* IrCo$_3$ (P6$_3$/mmc): r2SCAN + SOC orbital moment per Ir atom (M ∥ c) 0.122 Bohr magnetons, local orbital moment on Co for spin quantisation along the a axis 0.109 Bohr magnetons, local orbital moment on Ir for spin quantisation along the a axis 0.115 Bohr magnetons
* pyrite-type RuTe$_2$: HSE06 + SOC intrinsic conductivity normalised by the relaxation time τ at 600 K 0.0099 ×10¹⁸ per Ω m s, intrinsic conductivity normalised by the relaxation time τ at 900 K 0.18 ×10¹⁸ per Ω m s
* SnRhCoSc (F-43m): r2SCAN + SOC orbital moment per Rh atom (M ∥ c) 0.017 Bohr magnetons
* TlPt2Se3 (P-3m1), P on Se's site: HSE acceptor level (0/-) above E$_v$ 0.37 eV, acceptor level (0/-) below E$_c$ 0.62 eV
* BeGeP2 (I-42d), Be vacancy: HSE double donor level (2+/+) above E$_v$ 0.22 eV, double donor level (2+/+) below E$_c$ 1.40 eV, double acceptor level (-/2-) above E$_v$ 0.83 eV, double acceptor level (-/2-) below E$_c$ 0.79 eV
* SnAs4Se7 (P-3m1), holes: r2SCAN + SOC (remark: The undoped crystal's own electrons and holes change the coefficient by 10 μV/K or more up to 10¹⁸ per cm³ at 300 K, up to 10¹⁹ at 600 K and up to 10²⁰ at 900 K, and the second set's often at heavier doping and lower temperature too. Those values, of which some even have their sign reversed, hang on the gap, and on giving electrons and holes the same relaxation time. r2SCAN usually makes a gap too narrow. HSE06 gives these bands a gap of 0.42 eV) Seebeck coefficient S at T = 600 K and doping concentration 1e+18 cm⁻³ -30 μV/K
* antiperovskite SnFe$_3$C (Pm-3m): r2SCAN + SOC Fe orbital magnetic moment (spin quantization axis along [111]) 0.057 Bohr magnetons
* IrLi$_2$O$_3$ (C2/c): r²SCAN first-order pressure coefficient of the electronic gap 2.5 meV/GPa, calculated hydrostatic deformation potential of the gap (dE_g/dlnV) -0.34 eV, calculated volume deformation potential of the minimum direct band gap -1.06 eV, incompressibility K 135 GPa [experiment: IrLi2O3 (C2/m): bulk modulus = 106 GPa (single crystal, synchrotron single-crystal XRD to 3.8 GPa)]
* SnAg$_3$P$_7$ (P2$_1$/m): r2SCAN + SOC (remark: The undoped crystal's own electrons and holes change the coefficient by 10 μV/K or more up to 10¹⁸ per cm³ at 600 K and up to 10¹⁹ at 900 K, and the second set's often at heavier doping and lower temperature too. Those values hang on the gap, and on giving electrons and holes the same relaxation time. r2SCAN usually makes a gap too narrow. HSE06 gives these bands a gap of 1.09 eV) undoped thermopower S at room temperature with relaxation time inversely proportional to the DOS -601 μV/K
* full-Heusler MnRu$_2$Ge: r²SCAN lowest plasmon excitation energy 19.71 eV
* MnMgB$_4$ (Pbam): r2SCAN + SOC magnetocrystalline anisotropy constant 0.038 MJ/m³
* SrY2Si2S8 (Cc), electrons: r2SCAN + SOC (S²σ/τ)_max at room temperature 7.8 ×10¹⁰ W/(m K² s), (S²σ/τ)_max at T = 600 K 7.8 ×10¹⁰ W/(m K² s), (S²σ/τ)_max at T = 900 K 7.7 ×10¹⁰ W/(m K² s)
* Sn$_2$IrTi$_6$ (P-62m), Ir-193 Mossbauer data: r²SCAN quadrupole splitting (QS) at the Ir site 7.21 mm/s, principal EFG component V$_{zz}$ at the Ir site 46.7 ×10²¹ V/m², EFG asymmetry (Ir) 0.04
* V3Ru3Ir2 (Pmmm): r²SCAN principal EFG component V$_{zz}$ at the Ir site -6.05 ×10²¹ V/m², EFG asymmetry (Ir) 0.68, Ir quadrupolar coupling constant C$_Q$ (absolute value) 119 MHz, highest zero-field quadrupole resonance frequency of the Ir nuclei 64.1 MHz
* IrMgSi$_2$ (Cmcm): r²SCAN Ir quadrupolar coupling constant C$_Q$ (absolute value) 229 MHz, highest zero-field quadrupole resonance frequency of the Ir nuclei 115 MHz
* Ir$_3$Co$_3$Cr$_2$ (Pm): r2SCAN + SOC magnetocrystalline anisotropy constant 2.32 MJ/m³, magnetocrystalline anisotropy (MCA) 0.30 meV per magnetic atom
* IrRhBaGe$_2$ (I-4m2): r²SCAN principal EFG component V$_{zz}$ at the Rh site 1.08 ×10²¹ V/m²
* Zn$_5$Pt$_2$Ca (Immm): r²SCAN principal EFG component V$_{zz}$ at the Pt site 11.0 ×10²¹ V/m², EFG asymmetry (Pt) 0.79
* Hg$_2$Dy (P6/mmm): r²SCAN principal EFG component V$_{zz}$ at the Hg site 32.9 ×10²¹ V/m², EFG asymmetry (Hg) 0.00, Hg quadrupolar coupling constant C$_Q$ (absolute value) 308 MHz, highest zero-field quadrupole resonance frequency of the Hg nuclei 154 MHz
* Ba5Sb3 (P63/mcm): HSE calculated band gap E$_g$ 0.58 eV
* hexagonal Pd$_2$Si(10-10) contact to cubic AlAs(110): r2SCAN+rVV10 with HSE06 band edges (remark: this method failed a lab check: a barrier's change between two metals on one substrate) Schottky barrier to the conduction band 0.94 eV, Schottky barrier to the valence band 1.04 eV
* amorphous SrTiO3, interstitial C, mean over sites: HSE (remark: this method missed its lab check; a learned potential made the glass) vertical CTL (-4 → -3) vs. VBM 2.56 eV, vertical charge transition level below the CBM, charge -4 to -3 2.22 eV
* 2H-WSe2 (P63/mmc), interstitial B: r2SCAN+rVV10 with HSE06 band edges (remark: further charges may be stable) zero-phonon line (ZPL) for hole capture at q = -1 0.81 eV, E$_{rel}$ (h⁺ capture at q = -1) 0.24 eV, average vibrational quantum for hole capture by a center of charge -1 55 meV, emission maximum assuming radiative hole capture by a center of charge -1 0.57 eV, emission FWHM at room temperature for hole capture in charge state -1 0.30 eV
* AuZnCuF$_6$ (C2/c), Au-197 Mossbauer data: r²SCAN quadrupole splitting (QS) at the Au site -2.35 mm/s, principal EFG component V$_{zz}$ at the Au site -21.6 ×10²¹ V/m², EFG asymmetry (Au) 0.40
* Sc3FePd2 (P4/mmm): r²SCAN (remark: metallic, and in good metals electrons carry most of the heat) bulk-to-shear modulus ratio 2.97, shear-wave speed c$_s$ 2.27 km s⁻¹, average speed of sound 2.55 km s⁻¹, characteristic Debye temperature Θ 294 K, minimum lattice thermal conductivity κ$_{min}$ 0.77 W/(m·K)
* IrMn$_3$Zr$_2$ (R-3m): r2SCAN + SOC orbital magnetic moment of zirconium with spins along [1 −1 0.26] -0.016 Bohr magnetons, orbital magnetic moment of manganese with spins along [1 −1 0.26] 0.024 Bohr magnetons, orbital magnetic moment of iridium with spins along [1 −1 0.26] 0.008 Bohr magnetons, Zr orbital magnetic moment (spin quantization axis along [110]) -0.014 Bohr magnetons, Mn orbital magnetic moment (spin quantization axis along [110]) 0.022 Bohr magnetons, Ir orbital magnetic moment (spin quantization axis along [110]) 0.005 Bohr magnetons
* La5Ag2Sb (I4/mcm): r²SCAN La 5d partial density of states at the Fermi level per eV per La atom 1.21, La 4f partial density of states at the Fermi level per eV per La atom 0.11, Ag 4d partial density of states at the Fermi level per eV per Ag atom 0.068, Sb 5s partial density of states at the Fermi level per eV per Sb atom 0.031, Sb 5p partial density of states at the Fermi level per eV per Sb atom 0.14
* CaFeCl6 (C2/c): r2SCAN+U+rVV10 shifted to the HSE06 gap n (E ∥ b, λ = 589 nm) 2.08, n (λ = 589 nm, E at 23° to a) 2.00, refractive index (589 nm, 30° from c) 4.15
* rhombohedral MoS$_2$, antisite sulfur on the molybdenum sublattice (SMo): DD-RSH-CAM (remark: further charges may be stable) zero-phonon line (ZPL) for hole capture at q = -1 0.70 eV, E$_{rel}$ (h⁺ capture at q = -1) 0.04 eV, emission maximum assuming radiative hole capture by a center of charge -1 0.66 eV, emission FWHM at room temperature for hole capture in charge state -1 0.10 eV
* Bi$_2$SrBa$_3$O$_9$ (P-3m1): HSE06 + SOC intrinsic conductivity normalised by the relaxation time τ at 900 K 0.0017 ×10¹⁸ per Ω m s
* AuIr$_3$Ca$_2$Ge$_4$ (P-4m2), Au-197 Mossbauer data: r²SCAN quadrupole splitting (QS) at the Au site 1.60 mm/s, principal EFG component V$_{zz}$ at the Au site 15.1 ×10²¹ V/m², EFG asymmetry (Au) 0.00
* Cu$_2$CeLaO$_2$S$_2$ (P4mm): r²SCAN ΔE$_f$ -2.24 eV atom⁻¹